Ho4Sb3 (I-43d): theory against experiment

Volume
- calculated, DFT-r2SCAN: 27.04 Å³/atom
- calculated, r²SCAN+rVV10: 26.67 Å³/atom
- lab: 26.67 Å³/atom (diffraction)